Calculations on IrMn3F12 (iridium manganese fluoride) (Im-3m) with PBE+U yield a magnetic moment per atom of 0.75 μB/atom. Calculations on MnFe7 (Cmmm) (+0.5% biaxial strain in the (010) plane) with WC yield a magnetic moment per atom of 1.99 μB/atom. As measured, TiLaO3 (phase not stated) has a saturation moment per atom of 0.0014 μB (polycrystal, 4.2 K, weak ferromagnet, approximate value). Calculations on TiLaO3 (R-3) with DFT (PBEsol) yield a magnetic moment per atom of 0.20 μB/atom. With DFT (PBE), we obtain for Fe4Co3Ni (P4/mmm) (+1.5% uniaxial strain along [110], other dimensions held) a magnetic moment per atom of 2.17 μB/atom. Calculations on Fe2CoPd (P4/mmm) with r2SCAN meta-GGA yield a magnetic moment per atom of 2.07 μB/atom. With SCAN, we obtain for PdCoB (palladium cobalt boride) (Fmmm) a magnetic moment per atom of 0.52 μB/atom. With r2SCAN meta-GGA, we obtain for Cs3MgNi2F9 (cesium magnesium nickel fluoride) (P63/mmc) a magnetic moment per atom of 0.27 μB/atom. Experimentally, CoFe (Pm-3m) has a saturation moment per atom of 2.42 μB (magnetization). With DFT (PBE), we obtain for B2 CoFe a magnetic moment per atom of 2.28 μB/atom. With r2SCAN meta-GGA, we obtain for Rb2Ni3SnF12 (rubidium nickel tin fluoride) (R-3m) a magnetic moment per atom of 0.11 μB/atom. Calculations on Mn2FeGe (manganese iron germanide) (Ama2) (-4.5% uniaxial strain parallel to [001]) with DFT (PBE) yield a magnetic moment per atom of 1.21 μB/atom. Calculations on Na4Li2VO5 (Cmcm) with r2SCAN meta-GGA yield a magnetic moment per atom of 0.08 μB/atom. With PBE+U, we obtain for KMgMnF6 (potassium magnesium manganese fluoride) (Imma) a magnetic moment per atom of 0.00 μB/atom. Calculations on FeCoPtMn (Pmmm) with DFT (PBEsol) (remark: not the ground state) yield a magnetic moment per atom of 1.03 μB/atom. With DFT (PBEsol), we obtain for HfCrSb2 (hafnium chromium antimonide) (P-3m1) ((0001) in-plane biaxial strain of +1%) a magnetic moment per atom of 0.00 μB/atom. When Ni0.75Pd0.25 (alloy, Fm-3m) is measured, the saturation moment per atom is 0.59 μB. With SCAN, we obtain for Ni3Pd (P-6m2) a magnetic moment per atom of 0.67 μB/atom. With DFT (PBE), we obtain for intermetallic YCr5Fe7 (Imm2) (remark: doubtful) a magnetic moment per atom of 0.59 μB/atom. With DFT (PBEsol), we obtain for intermetallic Rh2AuAg (P2/m) (with the lattice vectors of Pt2AuAg) a magnetic moment per atom of 0.00 μB/atom. With r2SCAN meta-GGA, we obtain for Tl2CoFeF7 (thallium cobalt iron fluoride) (Imma) a magnetic moment per atom of 0.18 μB/atom. In experiments on PtNi (disordered, Fm-3m), the saturation moment per atom is 0.25 μB (disordered, vibrating sample magnetometer). With WC, we obtain for intermetallic PtNi (R-3m) a magnetic moment per atom of 0.49 μB/atom. Calculations on FeNiBi2O8 (iron nickel bismuth oxide) (Imm2) with PBE+U yield a magnetic moment per atom of 0.51 μB/atom. Calculations on intermetallic AgCo (P-6m2) with DFT (PBE) yield a magnetic moment per atom of 0.83 μB/atom. Calculations on NiSnTa2O8 (nickel tin tantalum oxide) (C2/m) with DFT (PBE) yield a magnetic moment per atom of 0.17 μB/atom. Calculations on MnN (I-4m2) (-0.75% biaxial strain in the (001) plane) with DFT (PBE) yield a magnetic moment per atom of 0.00 μB/atom. With DFT (PBE), we obtain for intermetallic Nb8Co3Zn (C222) a magnetic moment per atom of 0.00 μB/atom.